Simulation summary

Within DD-r²SCANH with spin-orbit coupling, LiIn2AsSe2 [I-4m2] is found to have a theoretical bandgap energy of 1.63 eV. Zr3GaN [Cmcm] was studied in r2SCAN, where its theoretical density equals 6.92 g cm⁻³, its energy relative to competing phases equals -61 meV per atom, its cohesive energy per atom equals 6.12 eV/atom and its total DOS at the Fermi energy equals 0.52 per eV per atom. defect chalcopyrite HgGa2S4 [I-4] was studied in r²SCAN+rVV10, where its formation enthalpy equals -0.68 eV/atom. Hf4PdGe4 [No. 62] was studied in r2SCAN, where its theoretical density equals 11.47 g cm⁻³, its energy relative to competing phases equals 42 meV per atom, its cohesive energy per atom equals 5.71 eV/atom and its total DOS at the Fermi energy equals 0.31 per eV per atom. Within learned potential, on a structure that it relaxed and DFT didn't, the (001) Ni5Ga4As2 surface [No. 71] (slab: large) is found to have a COOH adsorption energy from a machine learning potential (structure relaxed with that potential, not DFT) of 0.13 eV. Within r2SCAN, Ta14O17 [No. 139] is found to have an atomic volume of 13.8 Å³/atom. Sr3TaF11 [No. 69] was studied in r²SCAN+rVV10, where its atomic volume equals 13.9 Å³/atom. Within r2SCAN, MoSn15Ge31Si16N [P1] is found to have an atomic volume of 24.0 Å³/atom. Ba5BeTa24O66 [No. 5] was studied in r2SCAN, where its atomic volume equals 13.3 Å³/atom. BaAg2GeS4 [I-42m] was studied in r²SCAN+rVV10, where its atomic volume equals 23.2 Å³/atom. Experimentally, it has a volume of 23.36 Å³/atom (diffraction). Within r²SCAN+rVV10, GaS2 [P-1] is found to have a theoretical density of 3.34 g cm⁻³, an energy relative to competing phases of 118 meV per atom and a cohesive energy per atom of 3.62 eV/atom. Pb2Sc9N6S2 [No. 164] was studied in PBEsol, where its shear elastic modulus equals 86 GPa and its elastic modulus equals 208 GPa. V5Si16 [No. 5] was studied in r2SCAN, where its formation enthalpy equals -0.11 eV/atom. Sc2Se2S [No. 12] was studied in r²SCANh, where its atomic volume equals 23.1 Å³/atom. MoSb2O8 [No. 2] was studied in r2SCAN, where its theoretical bandgap energy equals 2.48 eV. Within HSE06, ordered Mg0.25Cd0.75Te [No. 31] is found to have a theoretical bandgap energy of 1.98 eV. CsTiTaO5 [No. 62] was studied in HSE06, where its atomic volume equals 15.7 Å³/atom. The (10-1) surface of Sc2Nb2N5H [C2] was studied in r2SCAN, where its E_surf equals 1.42 J m-2. Within r²SCAN+rVV10, K3TlSnS4 [No. 218] is found to have a theoretical density of 3.49 g cm⁻³, an energy relative to competing phases of 22 meV per atom and a cohesive energy per atom of 3.37 eV/atom. the (010) Y4Ga2O9 surface [No. 14] was studied in r2SCAN, where its E_surf equals 1.18 J m-2. Within HSE06+D3, Bi7Cu8Ga(P2Se6)8 [No. 5] is found to have a formation enthalpy of -0.22 eV/atom. Within r²SCANh, ZnBeSi2N4 [No. 82] is found to have a theoretical direct gap E_g^dir of 4.97 eV, a theoretical density of 4.20 g cm⁻³ and an energy relative to competing phases of 54 meV per atom. Within r²SCAN+U, LiMg14Ni4TcO20 [No. 10] is found to have a largest atom-resolved magnetic moment of 1.65 μB, a saturation magnetic polarisation J_s of 0.03 T and a min(E_non-FM) − E_FM of -89 meV per magnetic atom. AgCoSbTe3 [P21] was studied in r²SCAN+rVV10, where its shear elastic modulus equals 34 GPa and its elastic modulus equals 88 GPa.